[GW (G0W0 from PBE)] ordered In0.5Ga0.5N (space group P-4m2): calculated smallest direct gap = 0.896 eV [experiment: In0.5Ga0.5N (alloy, wurtzite, P63mc): band gap = 1.75 eV (film, 295 K, optical absorption)]
[rev-vdW-DF2] SnBi2Te4 (space group I-4m2), +0.5% [001] uniaxial strain: calculated bandgap energy = 0.00 eV
[GLLB-SC] Sc2SeTe2, sheet, +1.2% uniaxial strain in its plane, at right angles to a shortest lattice vector (remark: doubtful): average electron effective mass = 0.49 m0
[PBE+D3(BJ)] PrBiTe2Cl2 (space group P4mm), -0.5% [110] uniaxial strain: average volume per atom = 27.2 Å³ per atom
[GGA-PBE] InGaO3 (space group R32) (remark: without LO-TO splitting): ω_max(Γ) = 598 cm⁻¹
[TPSS] HgZnS2 (space group P63mc): reciprocal of the direction-averaged inverse hole effective mass = 0.225 m0
[DFT-LDA] TaTi5C4Si2 (space group P-3m1), +2.25% shear strain between [1-100] and [11-20]: electronic DOS in a window of about ±0.4 eV centered on the Fermi energy = 0.307 states/eV per atom, energy relative to the unstrained structure = 2.670 meV atom⁻¹, τ = 3.265 GPa
[PET-OMAD-S (machine-learned potential)] Ag2CuSn (space group Pmn2_1), strained +2.25% in shear between [001] and [100]: energy relative to the unstrained structure = 1.002 meV atom⁻¹, τ = 0.766 GPa
[GGA-PBEsol] CSi2 (space group I4/mmm): average volume per atom = 15.9 Å³ per atom
[PET-OMat-S (machine-learned potential)] TiCoPt3Si10 (space group R3m): B0 = 131 GPa
[GGA-PBEsol] LuPtNiSi2 (space group I4mm): electronic DOS in a window of about ±0.2 eV centered on the Fermi energy = 0.416 states/eV per atom
[GGA-PBEsol] scandium nitride (ScN) (space group P6_3mc), fixed GaN cell: total (electronic + ionic) dielectric constant = 11.2 [experiment: ScN (Fm-3m): static permittivity = 29.5 (film, spectroscopic ellipsometry)]